Calculated properties

Formula & Symmetry & System & measured & Method & Volume [Å³ per atom] \\
\hline
rock-salt HfN & Fm-3m & -0.8% uniaxial strain along [111] & unstrained HfN (Fm-3m): volume 11.53 Å³/atom (diffraction) & r²SCAN & 11.6 \\
TaPt2Ag & P4/mmm & - & - & r2SCAN+SOC & 16.3 \\
SnTaSSe$_3$ & No. 156 & - & - & HSE06+D3(BJ) & 21.5 \\
Al$_2$Te$_5$ & No. 87 & - & - & PET-OMAD-S+D3(BJ) (machine-learned potential) & 28.2 \\
AlPd$_2$LaMg & No. 119 & - & - & PBEsol & 20.1 \\
SnAlY & No. 187 & - & - & vdW-DF3-opt1 & 23.4 \\
Ni$_3$IrSc$_2$ & No. 166 & - & - & SevenNet-0 (machine-learned potential) & 14.5 \\
Ca$_3$PBr$_3$ & No. 221 & - & - & r2SCAN+D3(BJ)-ATM & 28.4 \\
Hf5ZrO6 & P-6 & - & - & N12 & 12.1 \\
Na2Al2Se3S & P1 & - & - & r²SCAN & 24.6 \\
Pt$_2$Mo & No. 71 & - & volume 14.77 Å³/atom (diffraction) & r²SCAN & 15.1 \\
Ga$_2$In$_4$P$_3$As$_3$ & No. 156 & - & - & PBEsol & 24.9 \\